Calculated properties

- orthorhombic HgZnTe₂ (space group Pmn2₁, #31), (100)-oriented surface, slab thickness = 6.6 Å: r²SCAN+rVV10 electron affinity χ 3.80 eV
- orthorhombic Ti₃Ru (space group Immm, #71), (010)-oriented surface, slab thickness = 13.3 Å: HSE06 hybrid DFT (remark: doubtful: it includes the strain energy of another functional's geometry) surface energy 2.29 J/m²
- PtTe, (101) thin film, around 14 angstroms thick, outermost tellurium swapped out for oxygen: BEEF-vdW vacuum work function 5.56 eV
- 1T-TiSe2 (space group P-3m1), Ge substituting for Ti, 1 in 9: rVV10 D(E) averaged from about 0.4 eV below to about 0.4 eV above E_F 0.364 states/eV per atom
- spinel CdAl2O4 (space group Fd-3m): MACE-MPA-0 (machine-learned potential) formation energy per atom -2.58 eV atom⁻¹ [experimental value: formation enthalpy = -1917 kJ/mol (298 K, Kubaschewski's thermochemical tables)]
- hexagonal Sc₃GaO (space group P6₃/mmc, #194): HSE06 hybrid DFT computed energy gap 0.00 eV
- BaPt₂Ga₂, (100) thin film, ≈9-Å-thick layer: MS-B86bl D(E) averaged from about 0.2 eV below to about 0.2 eV above E_F 0.448 states/eV per atom
- Ruddlesden-Popper K₃Cu₂F₇, neutral V_K defect (12-fold site), 24-atom supercell, referenced to the pure elements: DFT-LDA (remark: doubtful: it includes the strain energy of another functional's geometry) formation energy E_f 5.57 eV
- hexagonal WC, Zr_W defect, 1/18 substitution: r²SCAN+SOC substitution energy E_sub 1.00 eV
- Cu2CoTi3S8 (space group R-3m): PBEsol+DMFT long-time d-shell moment in the paramagnet (maximum over sites) 0.500 μB, largest instantaneous d-shell magnetic moment 1.460 μB
- tetragonal Ag₂TeI₄ (space group I4/m, #87), (100)-oriented surface, slab thickness = 16.0 Å: HLE17 electron affinity χ 6.34 eV
- rhombohedral BaAg₂Al (space group R3̄m, #166): r2SCAN meta-GGA formation energy per atom -0.26 eV atom⁻¹
- Sb5Se5S2 (space group C2/m): HSE06 hybrid DFT computed energy gap 0.00 eV
- triclinic Sc₁₅Mo₃N₁₆F₂ (space group P1, #1), two widely spaced dopants: HISS D(E) averaged from about 0.4 eV below to about 0.4 eV above E_F 0.186 states/eV per atom
- monoclinic Rb₄AuICl₂ (space group P2/m, #10), Te_Cl defect (site 2 of 2), 1/8 substitution: HSE06 hybrid DFT computed widest band gap in the vicinity of the Fermi level 2.349 eV, computed ε(lowest unoccupied) − ε(highest occupied) 1.193 eV, net μ_spin per cell 1 μB
- triclinic In₄As₃Sb (space group P1, #1), Sn_Sb defect, 1/4 substitution: DFT-LDA (remark: doubtful: it includes the strain energy of another functional's geometry) substitution energy E_sub 0.74 eV
- cubic SrMg₄La (space group F4̄3m, #216), Mn_Mg defect, 1/16 substitution: vdW-DF2 D(E) averaged from about 0.4 eV below to about 0.4 eV above E_F 0.929 states/eV per atom, spin polarization around the Fermi energy -8.06 %, net μ_spin per cell 4.206 μB, largest single-site spin moment (m_max) 4.181 μB
- tetragonal MgHfBi (space group P4/nmm, #129), (100)-oriented surface, slab thickness = 10.8 Å: DFT (PBEsol) D(E) averaged from about 0.2 eV below to about 0.2 eV above E_F 0.497 states/eV per atom
- monoclinic K₂SnZrSe₄ (space group P2/m, #10), neutral V_Se defect (next to 3 K, 1 Sn and 2 Zr), 32-atom supercell, referenced to the pure elements: DFT (PBEsol) formation energy E_f 3.29 eV
- tetragonal BeH₂ (space group I4̄2d, #122): r2SCAN meta-GGA cell length a 4.002 Å, c 6.054 Å
- Ag4Al3 (space group I4/mmm), (101) surface, 8.5 Å film: r²SCAN+D4 (remark: doubtful: it includes the strain energy of another functional's geometry) surface energy 1.24 J/m²
- tetragonal Ta₇Nb (space group I4/mmm, #139), (100)-oriented surface, slab thickness = 9.3 Å: DFT (PBEsol) (remark: doubtful) D(E) averaged from about 0.2 eV below to about 0.2 eV above E_F 1.380 states/eV per atom
- tetragonal NbAu₄ (space group I4/m, #87), (110)-oriented surface, slab thickness = 9.0 Å: DFT (PBEsol) vacuum work function 5.18 eV
- hexagonal LiBaP (space group P6₃/mmc, #194), neutral V_Li defect, 24-atom supercell, referenced to the pure elements: LAK (remark: doubtful: it includes the strain energy of another functional's geometry) formation energy E_f 1.74 eV